Computed values

Ba4MgTe5 (I4/mmm) was studied in HSE06, where its calculated minimum vertical band gap equals 1.921 eV. TaW2 (Cmmm) was studied in v2-sregTM, where its electronic DOS in a window of about ±0.2 eV centered on the Fermi energy equals 0.438 states/eV per atom. Within r2SCAN, lithium hexafluoroniobate (LiNbF6) (C2/m) (remark: without LO-TO splitting) is found to have a highest optical phonon frequency at Γ of 691 cm^-1. Within PBEsol, ScTeH (P-6m2) is found to have a frequency of the lowest Γ-point optical mode (negative values denote imaginary frequencies) of 219.2 cm^-1. Within AM05, Ca5NbO6 (C2/m) is found to have a ΔEf of -2.73 eV atom⁻¹. Within r2SCAN, Ti2As2TeSe (Imm2) is found to have a calculated density of 6.519 g/cm3, a nearest-neighbor distance averaged over all atoms of 2.649 Å, an average distance from Te to its 4 nearest neighbors of 2.789 Å and an average distance from Se to its 4 nearest neighbors of 2.768 Å. WAlO4 (C2/m) was studied in PET-MAD-S 1.6 (machine-learned potential) (remark: without LO-TO splitting), where its highest optical phonon frequency at Γ equals 890 cm^-1. In experiments on SmAg2In (Fm-3m), the volume is 21.45 Å³/atom (diffraction). Within r2SCAN, SmAg2In (I4/mmm) is found to have an average volume per atom of 22.5 Å3/atom. Within HSE12s, CaPd5Si (P4/mmm) is found to have a calculated E_gap of 0.00 eV. SrSiP2 (I-42d) was studied in PBEsol (remark: doubtful), where its average ε∞ equals 10.19 and its zero-frequency electronic refractive index (directional average) equals 3.193. HgGeS (P3m1) (-2.4% biaxial strain parallel to (0001)) was studied in r2SCAN+rVV10, where its average volume per atom equals 24.3 Å3/atom. Within WC, 9R-barium ruthenium trioxide (R-3m) (-0.8% strain applied along the [0001] axis) is found to have a calculated E_gap of 0.00 eV. LaTaGe (P4/nmm) was studied in OFR2, where its average volume per atom equals 22.8 Å3/atom. Within r2SCAN, BeZn3Te4 (P-4m2) is found to have an average volume per atom of 27.0 Å3/atom. Within BLYP, Cs2AgBiBr6 (Fm-3m) is found to have an average volume per atom of 40.8 Å3/atom. χ-WCo3 (+3% biaxial strain parallel to (10-10)) was studied in CHGNet 0.3.0 (machine-learned potential), where its frequency of the lowest Γ-point optical mode (negative values denote imaginary frequencies) equals 77.90 cm^-1. InGa2AsSb2 (P3m1) (-1.2% biaxial strain parallel to (0001)) was studied in r2SCAN, where its average volume per atom equals 28.4 Å3/atom. ordered HgS0.5Te0.5 (I-42d) was studied in r2SCAN, where its GH equals 14.09 GPa, its Hill-averaged Young's modulus equals 38.52 GPa, its second-order elastic constant C11 equals 58.62 GPa, its second-order elastic constant C12 equals 42.52 GPa, its second-order elastic constant C13 equals 43.04 GPa and its second-order elastic constant C33 equals 58.56 GPa. Within PET-OMAD-S (machine-learned potential), ordered Hf0.5Zr0.5C (P4/mmm) is found to have an average volume per atom of 12.5 Å3/atom. TiSi3C4 (Amm2) (-2% biaxial strain parallel to (001)) was studied in PBEsol (remark: without LO-TO splitting), where its highest optical phonon frequency at Γ equals 828 cm^-1. Cd2AgAlTe4 (I-42m) was studied in PBEsol, where its calculated minimum vertical band gap equals 0.863 eV. Al2PSb (P3m1) (+3% uniaxial strain along [11-20]) was studied in r2SCAN, where its frequency of the lowest Γ-point optical mode (negative values denote imaginary frequencies) equals 74.70 cm^-1, its orientation-averaged phonon thermal conductivity at 300 K equals 32.05 W/mK, its lattice thermal conductivity perpendicular to the c axis at 300 K equals 36.85 W/mK, its lattice thermal conductivity in the c direction at 300 K equals 22.45 W/mK and its mean κ_lat of the monoisotopic crystal at T = 300 K equals 32.80 W/mK. Within PET-OMAD-S (machine-learned potential), LiAgS (F-43m) is found to have a frequency of the lowest Γ-point optical mode (negative values denote imaginary frequencies) of 152.9 cm^-1. MgCd3Zn3S7 (R3m) was studied in PBEsol, where its second-order elastic constant C13 equals 45.47 GPa, its second-order elastic constant C33 equals 118.8 GPa, its second-order elastic constant C44 equals 18.84 GPa, its νH equals 0.347, its polycrystalline longitudinal sound velocity equals 4.766 km/s and its speed of sound (shear waves, polycrystal) equals 2.304 km/s.